Simulation summary

Calculations on orthorhombic Ni1 Np1 O8 Sn2 [Cmmm] with hybrid DFT (HSE06) yield a theoretical smallest direct gap of 3.15 eV. With DFT (r2SCAN), we obtain for hexagonal Ba1 Ge4 N7 Y1 [P6<sub>3</sub>mc] a theoretical smallest direct gap of 1.98 eV. Calculations on monoclinic I4 In1 Ti1 [C2/m] with hybrid DFT (HSE06) yield a theoretical smallest direct gap of 1.41 eV and a theoretical E<sub>g</sub>^SOC of 1.03 eV. Calculations on monoclinic Ir1 O4 Sr1 [C2/c] with hybrid DFT (HSE06) yield a theoretical smallest direct gap of 1.92 eV. With hybrid DFT (HSE06), we obtain for Cs2KAlSb2 [Ibam] a theoretical smallest direct gap of 1.72 eV, a theoretical E<sub>g</sub>^SOC of 1.63 eV and a theoretical direct band gap with SOC of 1.72 eV. Calculations on tetragonal Cd4 Cs1 P3 [P4/mmm] with hybrid DFT (HSE06) yield a theoretical smallest direct gap of 1.20 eV and a theoretical E<sub>g</sub>^SOC of 1.19 eV. Calculations on triclinic C<sub>17</sub>H<sub>14</sub>N<sub>2</sub>O<sub>4</sub> [P-1] with hybrid DFT (HSE06) yield a theoretical smallest direct gap of 3.14 eV and a theoretical E<sub>g</sub>^SOC of 3.13 eV. Calculations on BaMgCdBi2 [P3m1] with hybrid DFT (HSE06) yield a theoretical smallest direct gap of 0.25 eV and a theoretical E<sub>g</sub>^SOC of 0.00 eV. Calculations on orthorhombic F8 Po1 Ra2 [Imm2] with hybrid DFT (HSE06) yield a theoretical smallest direct gap of 6.65 eV, a theoretical E<sub>g</sub>^SOC of 5.14 eV and a theoretical direct band gap with SOC of 5.20 eV. Calculations on tetragonal Ca8 H2 O1 Sb4 [I4/mmm] with hybrid DFT (HSE06) yield a theoretical smallest direct gap of 1.52 eV, a theoretical E<sub>g</sub>^SOC of 1.28 eV and a theoretical direct band gap with SOC of 1.39 eV. Calculations on orthorhombic Li1 O3 Ta1 [Pnma] with hybrid DFT (HSE06) yield a theoretical smallest direct gap of 4.27 eV, a theoretical E<sub>g</sub>^SOC of 4.27 eV and a theoretical direct band gap with SOC of 4.27 eV. As measured, Li1 O3 Ta1 (R3c) has a smallest direct gap of 4.9 eV (298 K) and a band gap of 4.53 eV (powder, diffuse reflectance). With hybrid DFT (HSE06), we obtain for orthorhombic Al1 O1 S1 Tl1 [Pca2<sub>1</sub>] a theoretical smallest direct gap of 2.12 eV, a theoretical E<sub>g</sub>^SOC of 1.82 eV and a theoretical direct band gap with SOC of 1.94 eV.